1. monoclinic Cs₄SiGeS₆ [Cm]: DFT (LDA) E_f -1.18 eV atom⁻¹
2. tetragonal ruthenium aluminide (RuAl) [I4₁/amd]: DFT (LDA) (remark: doubtful: it includes the strain energy of another functional's geometry) E_f -0.30 eV atom⁻¹ [observed: RuAl (Pm-3m): formation enthalpy = -124 kJ/mol, or -0.643 eV per atom (give or take 0.017, by direct synthesis calorimetry)]
3. orthorhombic bismuth niobate (BiNbO₄) [Cmc2₁]: optB86b-vdW (remark: doubtful: it includes the strain energy of another functional's geometry) E_f -2.22 eV atom⁻¹
4. Fe3In [Pm-3m]: DFT-PBEsol E_f 0.17 eV atom⁻¹
5. hexagonal V₃Ta₄ [P6/mmm]: SevenNet-l3i5 (machine-learned potential) E_f -0.08 eV atom⁻¹
6. trigonal Cs₃F₂Cl [P3̄m1]: DFT-PBEsol E_f -2.43 eV atom⁻¹
7. rhombohedral molybdenum tribromide (MoBr₃) [R3̄c]: BLYP (remark: not the ground state; doubtful: a missing or small moment may come from starting with too little spin, or none) E_f -0.64 eV atom⁻¹ [observed: MoBr3 (phase not stated): formation enthalpy = -284 kJ/mol (298 K)]
8. cubic Li₂NaAs [Fm3̄m]: DFT-r2SCAN E_f -0.74 eV atom⁻¹
9. KRbIn2As2O [Cm]: MS2 (remark: doubtful: it includes the strain energy of another functional's geometry) E_f -0.79 eV atom⁻¹
10. rhombohedral Pt₃STe₃Se₂ [R3]: rVV10 E_f -0.35 eV atom⁻¹
11. triclinic Cd₂Mg₄Te₅Se [P1]: revTPSS (remark: doubtful: it includes the strain energy of another functional's geometry) E_f -0.77 eV atom⁻¹
12. Si3CO8 [C2]: DFT-PBEsol E_f -2.32 eV atom⁻¹